[r²SCAN] AgSeF5 in Cc, neutral Se-on-Ag antisite, 28-atom cell: calculated widest DOS gap near the Fermi level E_F = 1.709 eV, calculated HOMO-LUMO gap = 1.318 eV
[r2SCAN+D3(BJ)] SbPS3 in Pmn21, orthorhombic: theoretical density = 3.591 g/cm^3, mean nearest-neighbour (NN) spacing = 2.291 Å, length of lattice vector a = 3.571 Å, b-axis lattice constant = 11.26 Å, c-axis length = 11.45 Å, mean bond length at the Sb site for 3-fold coordination = 2.547 Å
[r²SCAN] Sn2ZnNiPt2La3(010) slab in Amm2, orthorhombic, slab thickness = 12.9 Å: mean nearest-neighbour (NN) spacing = 2.806 Å, geometric slab thickness excluding atomic radii = 11.42 Å, smallest interatomic separation = 2.663 Å
[GGA-PBEsol] AuMgP in P3m1, trigonal: density of states N(E) averaged over approximately E_F ± 0.4 eV = 0.213 states/eV per atom
[HSE] AlPt3 in Pm-3m, cubic, Au dopant on a Pt site, 1/24 substitution: ΔE_sub = 0.76 eV
[optPBE-vdW] CoRh2LaB in P2/m, monoclinic, Zn dopant on a Co site, 1/6 substitution: density of states N(E) averaged over approximately E_F ± 0.4 eV = 0.531 states/eV per atom, degree of spin polarisation around E_F = -28.15 %, total spin moment m_s of the cell = 1.664 μ_B, maximum site-projected spin moment = 0.454 μ_B
[r²SCAN] GaCuAu4, (010) thin film, film thickness ca. 11 Å, Miller indices {001} in the underlying tetragonal lattice, Ag substitution at the outermost Au positions (remark: doubtful): density of states N(E) averaged over approximately E_F ± 0.2 eV = 0.309 states/eV per atom
[HISS+SOC] ordered Hg0.2Zn0.8S0.2Te0.8(11-20) slab in R3m, rhombohedral, slab thickness = 4.3 Å: VBM depth below vacuum = 6.13 eV
[r2SCAN-L] AuPd2Zr in I4/mmm, tetragonal, Ag dopant on a Pd site, 1/16 substitution (remark: doubtful: it includes the strain energy of another functional's geometry): ΔE_sub = 1.11 eV
[r²SCAN] Bi2CsBr7 in P-1, triclinic, neutral Br vacancy (site 4 of 7), 40-atom supercell, elemental reference states: defect formation energy = 2.56 eV
[GGA-PBEsol] CuMoWNb in F-43m, cubic, Co dopant on a Cu site, 1/8 substitution: ΔE_sub = -0.63 eV
[GGA-PBEsol] GaAg2BSe4 in I-4, tetragonal, Al dopant on a Ga site, 1/4 substitution: ΔE_sub = -0.60 eV
[HSE] AlIn2La6 in P31m, trigonal, neutral Al antisite on the In site, 27-atom simulation cell: density of states N(E) averaged over approximately E_F ± 0.4 eV = 0.950 states/eV per atom
[r²SCAN] WTaN in P4/nmm, tetragonal: length of lattice vector a = 3.078 Å, c-axis length = 7.867 Å, theoretical density = 16.87 g/cm^3, mean nearest-neighbour (NN) spacing = 2.195 Å, average W nearest-neighbor distance = 2.190 Å
[HSE] InTi3 in Fm-3m, cubic, neutral In antisite on the Ti site (next to 4 In and 4 Ti), 32-atom simulation cell (remark: doubtful): total spin moment m_s of the cell = 21.64 μ_B
[HISS] NiS2, (100) thin film, thickness ≈ 9 Å: calculated band gap E_g = 0.00 eV
[r²SCAN] ordered Cd0.25Zn0.75Se0.5Te0.5 in P3m1, trigonal: length of lattice vector a = 4.223 Å, c-axis length = 14.05 Å
[r²SCAN] CaCu3S3 in R-3, Sc substituting for Ca, 1 in 8: ΔE_sub = -0.40 eV
[HSE] PdCs2H6 in Fm-3m, cubic: theoretical density = 3.399 g/cm^3, mean nearest-neighbour (NN) spacing = 1.988 Å, length of lattice vector a = 9.042 Å, mean bond length at the Cs site for 12-fold coordination = 3.259 Å
[HSE] Fe2Pt3 in Fdd2, (010) surface, 9.7 Å film (remark: doubtful: it includes the strain energy of another functional's geometry): surface formation energy = 1.76 J/m2
[DFT-LDA] Al in Fm-3m: mean atomic volume = 15.9 Å^3/atom; vs measured: volume = 16.41 Å³/atom (diffraction)
[PET-MAD-S 1.6 (machine-learned potential)] Pd2W in I4/mmm, tetragonal: stiffness matrix element C44 = 101.9 GPa, Poisson's ratio (Hill) = 0.332
[r2SCAN+D3(BJ)] Zr2TaS5Te in Cm: mean atomic volume = 23.2 Å^3/atom
[r²SCAN] VTe4 in Cccm, neutral Te vacancy, 30-atom cell (remark: doubtful: the moment doesn't fit the electron count, so bands are partly filled on this k-mesh): total spin moment m_s of the cell = 6.841 μ_B, maximum site-projected spin moment = 1.656 μ_B
[GGA-PBEsol] MnCoAl12 in Amm2: density of states N(E) averaged over approximately E_F ± 0.4 eV = 0.351 states/eV per atom
[rev-vdW-DF2] GeBrAt in P3m1, trigonal, I dopant on an At site, 1/9 substitution: calculated widest DOS gap near the Fermi level E_F = 1.855 eV, calculated HOMO-LUMO gap = 1.855 eV
[GGA-PBEsol] InSbSe3, 2D slab: calculated widest DOS gap near the Fermi level E_F = 0.666 eV, calculated HOMO-LUMO gap = 0.666 eV
[HSE] IrLaMgSi2(100) slab in I-4m2, tetragonal, slab thickness = 8.2 Å: calculated band gap E_g = 0.00 eV
[DFT-LDA] ordered Zr0.5Ti0.5SeTe, neutral Te antisite on the Se site in a sheet, 36-atom simulation cell: work function Φ = 5.29 eV
[HSE] EuHBr in P4/nmm, tetragonal, Na dopant on a Eu site, Na doping level: 25%: calculated widest DOS gap near the Fermi level E_F = 2.559 eV, calculated HOMO-LUMO gap = 0.000 eV, total spin moment m_s of the cell = 20 μ_B, maximum site-projected spin moment = 6.597 μ_B
[OFR2] L12 TiPd3 in Pm-3m (remark: doubtful: the average over energy may be far from the value at the Fermi level itself, and can even change the other way): density of states N(E) averaged over approximately E_F ± 0.4 eV = 0.764 states/eV per atom
[Hartree-Fock] HgK2Rb2P2 in R-3m, rhombohedral, Al dopant on a Hg site, 1/4 substitution (remark: doubtful): total spin moment m_s of the cell = 1 μ_B